Simulation summary

We ran DFT-HSE06 on K2TaF8 [P-1] and found that its computed least direct gap is 4.39 eV and its computed band gap with spin-orbit coupling is 4.38 eV.

We ran DFT-HSE06 on monoclinic Na2Tl(CO3)(PO4) [No. 11] and found that its computed least direct gap is 2.97 eV, its computed band gap with spin-orbit coupling is 2.98 eV and its computed least direct gap with spin-orbit coupling is 2.98 eV.

We ran DFT-r2SCAN on orthorhombic Sr2GaSbS5 [No. 36] and found that its computed least direct gap is 1.86 eV and its computed band gap with spin-orbit coupling is 1.57 eV.

We ran GW (G₀W₀@HSE06) on tetragonal In4GeSb2Te [No. 121] and found that its computed least direct gap is 0.42 eV, its quasiparticle weight at valence top is 0.75 and its quasiparticle weight at conduction bottom is 0.76.

We ran DFT-HSE06 on monoclinic FrSbCl6 [No. 15] and found that its computed least direct gap is 3.40 eV, its computed band gap with spin-orbit coupling is 3.38 eV and its computed least direct gap with spin-orbit coupling is 3.38 eV.

When triclinic C10H9BrO5 [No. 2] is calculated with DFT-HSE06, the computed least direct gap is 3.78 eV and the computed band gap with spin-orbit coupling is 3.67 eV.

When BiTaO4 (phase not stated) is measured, the band gap is 2.6 eV. When BiTaO4 (P-1) is measured, the band gap is 3.06 eV (powder, UV-vis diffuse reflectance). We ran DFT-HSE06 on monoclinic BiTaO4 [No. 15] and found that its computed least direct gap is 3.85 eV, its computed band gap with spin-orbit coupling is 3.10 eV and its computed least direct gap with spin-orbit coupling is 3.34 eV.

When hexagonal BaAgAs [No. 187] is calculated with DFT-HSE06, the computed least direct gap is 0.71 eV, the computed band gap with spin-orbit coupling is 0.45 eV and the computed least direct gap with spin-orbit coupling is 0.65 eV.

When triclinic Ca2Cr(PO4)2·2H2O [No. 2] is calculated with r²SCAN+U, the computed least direct gap is 2.53 eV.

When rhombohedral RbPd2Te3 [No. 166] is calculated with r²SCAN+rVV10, the computed least direct gap is 0.33 eV and the computed band gap with spin-orbit coupling is 0.19 eV.

We ran r²SCAN+rVV10 on triclinic Sc12Os3Br16 [No. 2] and found that its computed least direct gap is 0.39 eV and its computed band gap with spin-orbit coupling is 0.30 eV.

When Suzuki-phase Na6MnBr8 is calculated with DFT-HSE06, the computed least direct gap is 4.82 eV.

We ran r²SCAN+rVV10 on triclinic C16H12N2O5 [No. 2] and found that its computed least direct gap is 1.40 eV.

We ran DFT-HSE06 on monoclinic LiCuRhF6 [No. 15] and found that its computed least direct gap is 3.47 eV.

We ran DFT-HSE06 on K3Bi3US8 [R-3m] and found that its computed least direct gap is 2.42 eV.

We ran DFT-r2SCAN on rhombohedral SrEu2(AsO4)2 [No. 166] and found that its computed least direct gap is 0.35 eV.

We ran DFT-HSE06 on monoclinic Cs2Cu2PaSe4 [No. 12] and found that its computed least direct gap is 1.69 eV.

When monoclinic K3VCl7 [No. 8] is calculated with DFT-HSE06, the computed least direct gap is 2.23 eV.

When monoclinic Ba5Bi2O2 [No. 12] is calculated with DFT-HSE06, the computed least direct gap is 1.51 eV, the computed band gap with spin-orbit coupling is 1.11 eV and the computed least direct gap with spin-orbit coupling is 1.11 eV.

We ran GW (G₀W₀@r²SCAN) on MgCdZn2Se4 [I-42m] and found that its computed least direct gap is 2.82 eV, its quasiparticle weight at valence top is 0.78, its quasiparticle weight at conduction bottom is 0.81, its computed band gap with spin-orbit coupling is 2.70 eV and its computed least direct gap with spin-orbit coupling is 2.70 eV.

We ran r²SCAN+rVV10 on monoclinic C6H5FN2O [No. 14] and found that its computed least direct gap is 2.90 eV.

We ran DFT-HSE06 on C13H12N4O3S [P21/m] and found that its computed least direct gap is 2.52 eV and its computed band gap with spin-orbit coupling is 2.50 eV.

We ran DFT-HSE06 on monoclinic Cs4NaHf3H2F19 [No. 11] and found that its computed least direct gap is 9.17 eV, its computed band gap with spin-orbit coupling is 9.16 eV and its computed least direct gap with spin-orbit coupling is 9.16 eV.

We ran DFT-HSE06 on monoclinic NaTlFe2I8 [No. 12] and found that its computed least direct gap is 2.07 eV and its computed band gap with spin-orbit coupling is 1.93 eV.

When cubic Ba2CmReO6 [No. 225] is calculated with DFT-HSE06, the computed least direct gap is 1.34 eV.

We ran r²SCAN+rVV10 on trigonal NaCdAcBr6 [No. 163] and found that its computed least direct gap is 3.85 eV and its computed band gap with spin-orbit coupling is 3.78 eV.

We ran DFT-HSE06 on C6H26As2Mn3N8S6 [P-1] and found that its computed least direct gap is 3.12 eV.

We ran DFT-HSE06 on cubic Ba2PtHfO6 [No. 225] and found that its computed least direct gap is 3.45 eV, its computed band gap with spin-orbit coupling is 3.36 eV and its computed least direct gap with spin-orbit coupling is 3.38 eV.

When rhombohedral Na3Li3V2F12 [No. 167] is calculated with DFT-HSE06, the computed least direct gap is 3.65 eV.

We ran DFT-HSE06 on monoclinic Ca2B2O5 [No. 14] and found that its computed least direct gap is 6.65 eV and its computed band gap with spin-orbit coupling is 6.52 eV.

We ran DFT-HSE06 on Nb3SI3Br3Cl [P3m1] and found that its computed least direct gap is 1.51 eV, its computed band gap with spin-orbit coupling is 1.35 eV and its computed least direct gap with spin-orbit coupling is 1.35 eV.

We ran GW (G₀W₀@r²SCAN) on monoclinic Zn2HfO4 [No. 12] and found that its computed least direct gap is 5.12 eV, its quasiparticle weight at valence top is 0.78, its quasiparticle weight at conduction bottom is 0.84, its computed band gap with spin-orbit coupling is 5.12 eV and its computed least direct gap with spin-orbit coupling is 5.12 eV.